{"formula": "WSeTe", "case": "nanosheet, 2L, θ = 180°, Se-over-hollow registry", "xc": "PBE+D3(BJ)", "remark": "doubtful", "VBM depth below vacuum [eV]": 4.06}
{"formula": "CuAu-ordered Ga2AsP", "sg": "P-4m2, #115", "case": "(1+1) SL", "xc": "PBEsol0", "computed bandgap energy [eV]": 2.12, "experiment": "Ga2AsP (alloy, F-43m): band gap 2.0 eV (300 K)"}
{"formula": "TaCrP2", "sg": "Imm2, #44", "xc": "PET-OMat-S (machine-learned potential)", "Hill-averaged shear modulus GH [GPa]": 75.44, "polycrystalline Young's modulus (Hill) [GPa]": 195.3, "frequency of the highest optical mode at Γ in the computed cell [1/cm]": 413.1, "Poisson's ratio (Voigt–Reuss–Hill average)": 0.295, "vL (polycrystal) [km s⁻¹]": 5.518, "polycrystalline transverse sound velocity [km s⁻¹]": 2.977}
{"formula": "hafnium ditelluride", "case": "nanosheet", "xc": "PET-OMat-S (machine-learned potential)", "remark": "doubtful: it includes the strain energy of another functional's geometry", "enthalpy of formation [eV/atom]": -0.82}
{"formula": "Cs2SnGeBr6", "sg": "P4/mmm, #123", "case": "(1+1) SL", "xc": "r²SCAN", "average volume per atom [Å³/atom]": 36.8}
{"formula": "In2TeSe", "case": "nanosheet, bilayer, 0° twist, Se at the hollow site", "xc": "optB88-vdW", "remark": "doubtful", "electron affinity χ [eV]": 3.97}
{"formula": "KNaLi2Cl2I2", "sg": "R3m, #160", "case": "(1+1) SL", "xc": "PBE+D3", "average volume per atom [Å³/atom]": 27.1}
{"formula": "HfZrSnSiO8", "sg": "Pmm2", "case": "2 + 2 superlattice", "xc": "MACE-MPA-0 (machine-learned potential)", "Hill-averaged shear modulus GH [GPa]": 56.65, "polycrystalline Young's modulus (Hill) [GPa]": 154.9, "Poisson's ratio (Voigt–Reuss–Hill average)": 0.368, "vL (polycrystal) [km s⁻¹]": 6.688, "polycrystalline transverse sound velocity [km s⁻¹]": 3.060, "Debye temperature from elastic constants [K]": 442.9}
{"formula": "TaNbAsP", "sg": "Pmm2, #25", "case": "(2+2) SL", "xc": "PBEsol", "mean Ta–neighbor distance (6 nearest neighbors) [Å]": 2.563}
{"formula": "TiSnSe4", "sg": "I-4, #82", "case": "(1+1) SL", "xc": "PW91", "computed bandgap energy [eV]": 0.52}
{"formula": "CaPbSn2F4I4", "sg": "P4mm", "case": "2 + 2 superlattice", "xc": "SCAN", "electron effective mass [m₀]": 0.46}
{"formula": "GeBiSbS4", "case": "nanosheet", "xc": "LDA", "remark": "doubtful", "VBM depth below vacuum [eV]": 6.27}
{"formula": "germanium diselenide", "case": "nanosheet, two stacked monolayers, same orientation, selenium above deeper-lying selenium", "xc": "PBE", "density of states N(E) averaged over approximately EF ± 0.2 eV [states/eV per atom]": 0.257}
{"formula": "K2Cu2MnCdS4", "sg": "P-4m2, #115", "case": "(2+2) SL", "xc": "MACE-MPA-0 (machine-learned potential)", "average volume per atom [Å³/atom]": 22.5}
{"formula": "SiSSe", "case": "nanosheet, bilayer, parallel stacking, Se over Se", "xc": "PBE+D3(BJ)", "bilayer binding energy [J m⁻²]": 0.351}
{"formula": "SnSeTe", "case": "sheet, two layers, parallel, Te over Sn", "xc": "r2SCAN+D3(BJ)", "density of states N(E) averaged over approximately EF ± 0.2 eV [states/eV per atom]": 0.331}
{"formula": "TiRuNiAl", "sg": "P4mm, #99", "xc": "PBE", "cell parameter a [Å]": 3.072, "lattice parameter c [Å]": 5.752, "ρ_calc [g/cm³]": 7.174, "average nearest-neighbor distance ⟨dNN⟩ [Å]": 2.582, "mean Ru–neighbor distance (14 nearest neighbors) [Å]": 2.785}
{"formula": "ZrTiSi2", "sg": "P21/m, #11", "case": "(2+2) SL", "xc": "r²SCAN", "remark": "doubtful: the average over energy may be far from the value at the Fermi level itself, and can even change the other way", "density of states N(E) averaged over approximately EF ± 0.4 eV [states/eV per atom]": 0.328}
{"formula": "BiSbSe2Te", "case": "sheet, two layers, turned 180°, Se over Te", "xc": "PET-MAD-S 1.6+D3(BJ) (machine-learned potential)", "bilayer binding energy [J m⁻²]": 0.335}
{"formula": "TaWMo2As2P2", "sg": "Pmm2, #25", "case": "(2+2) SL", "xc": "r²SCAN", "ρ_calc [g/cm³]": 10.23, "average nearest-neighbor distance ⟨dNN⟩ [Å]": 2.500, "cell parameter a [Å]": 3.298, "unit cell dimension b [Å]": 13.23, "lattice parameter c [Å]": 5.721, "mean P–neighbor distance (6 nearest neighbors) [Å]": 2.480}
{"formula": "ZnCdS2", "sg": "P4/mmm", "case": "1 + 1 superlattice", "xc": "r²SCAN", "average volume per atom [Å³/atom]": 18.5}
{"formula": "GeBi2SeTe3", "case": "nanosheet, double layer, 180° relative rotation, Se over a deeper Te site", "xc": "LDA", "remark": "doubtful: it includes the strain energy of another functional's geometry", "bilayer binding energy [J m⁻²]": 0.233}
{"formula": "Ir4NiCu3", "sg": "P2", "xc": "MACE-MPA-0 (machine-learned potential)", "enthalpy of formation [eV/atom]": 0.10}
{"formula": "ZrS2", "case": "sheet, two layers, turned 180°, S over S", "xc": "optB88-vdW", "computed smallest direct gap [eV]": 1.644}
{"formula": "LaYRh2As2", "sg": "Imm2, #44", "case": "(1+1) SL", "xc": "r²SCAN", "mean Y–neighbor distance (12 nearest neighbors) [Å]": 3.165}
{"formula": "La2CF", "sg": "R-3m, #166", "xc": "optB88-vdW", "density of states N(E) averaged over approximately EF ± 0.4 eV [states/eV per atom]": 0.338}
{"formula": "PtNiSi2", "sg": "Pmn21, #31", "xc": "PET-OMat-S (machine-learned potential)", "average volume per atom [Å³/atom]": 13.8}
{"formula": "Ga3AlAs4", "sg": "Amm2", "xc": "PBEsol", "computed bandgap energy [eV]": 0.64, "experiment": "Ga0.75Al0.25As (alloy, F-43m): band gap 1.81 eV (film, 300 K, direct, reflectivity)"}
{"formula": "PdNiGe2", "sg": "Pmc21", "xc": "PBEsol", "computed bandgap energy [eV]": 0.00}
{"formula": "6R-TaS2", "sg": "R3m", "xc": "PBE+D3(BJ)", "average volume per atom [Å³/atom]": 18.4, "experiment": "TaS2 (Fmm2): volume 35.06 Å³/atom (diffraction)"}
{"formula": "Na2Zn3Te4", "sg": "P-43m", "xc": "LDA", "enthalpy of formation [eV/atom]": -0.40}
{"formula": "Hf2GeSiO8", "sg": "I-4", "xc": "PBE", "remark": "doubtful", "harmonic mean of the directional hole effective masses [m₀]": 1.497}